Simulation summary

crystal  space group  system  theory  remark  result  observed
Sc₆Mg₂CO  Fm-3m, #225  Zn replacing Mg (Zn(Mg)), 1/6 substitution  r2SCAN  -  substitutional energy -0.74 eV  -
MoW₂Ta₃  P2/m, #10  -  MACE-MPA-0 (machine-learned potential)  -  E_f -0.07 eV per atom  -
Hf₂BN(001) slab  Cmcm, #63  9.5-Å-thick slab  r2SCAN+SOC  -  electron work function 3.59 eV  -
SnBa₂Te₃(001) slab  C2/c, #15  13.6-Å-thick slab  HISS  -  calculated minimum direct band gap 2.331 eV  -
Hg₃AgAu₃Mg₂  Cm, #8  -  PBEsol  -  density of electronic states g(E) within roughly 0.4 eV on either side of the Fermi level 0.245 states/eV per atom  -
HfZrSn6S16  Cm  -  PET-MAD-S 1.6+D3(BJ) (machine-learned potential)  -  E_f -0.93 eV per atom  -
Ta₂Ba₃O₇  I4/mmm, #139  Nb replacing Ta (Nb(Ta)), 12.5% Nb doping  MVS  -  density of electronic states g(E) within roughly 0.4 eV on either side of the Fermi level 0.253 states/eV per atom  -
Ni₂Ge  P6₃/mmc, #194  Ga replacing Ge (Ga(Ge)), 1/12 substitution  PET-OMat-S (machine-learned potential)  -  substitutional energy -0.22 eV  -
Sn4BiTe5  I4/m  -  PET-MAD-S 1.6 (machine-learned potential)  -  elastic constant C44 6.36 GPa; Poisson's ratio (Voigt–Reuss–Hill average) 0.311  -
Al₈C₃N₄  R-3m, #166  Cl replacing N (Cl(N)) (site 2 of 2), 1/12 substitution  r2SCAN+D4  -  density of electronic states g(E) within roughly 0.4 eV on either side of the Fermi level 0.102 states/eV per atom  -
ZnCd₄S₄Se(100) slab  Imm2, #44  8.1-Å-thick slab  HSE06  -  average nearest-neighbour interatomic distance 2.450 angstrom; vertical distance between the film's topmost and bottommost nuclei 6.931 angstrom; minimum interatomic distance 2.306 angstrom  -
fergusonite TaYO₄  C2/c, #15  -  rev-vdW-DF2  -  calculated largest gap near EF 4.111 eV; calculated energy of the lowest unoccupied state relative to the highest occupied state 4.111 eV  band gap = 5.0 eV (transmittance)
ZrHfCTe(11-20) slab  P-3m1, #164  8.7-Å-thick slab  MS1  -  electron work function 3.93 eV  -
TiAu2  I4/mmm  Pb substituting for Ti, 1 in 9  PBEsol  -  density of electronic states g(E) within roughly 0.4 eV on either side of the Fermi level 0.664 states/eV per atom; spin polarization near the Fermi level 17.15 %; total spin magnetic moment of the cell 2.075 μB; max. atomic spin moment ms 0.258 μB  -
TaCrCa₂O₆  C2/m, #12  Ti replacing Cr (Ti(Cr)), 1/4 substitution  PBEsol  not the ground state; doubtful: the run may have ended in a false, metastable or unconverged electronic or spin state  total spin magnetic moment of the cell 8 μB  -
AlAu₄(001) slab  P2₁3, #198  13.8-Å-thick slab  r2SCAN  -  electron work function 4.83 eV  -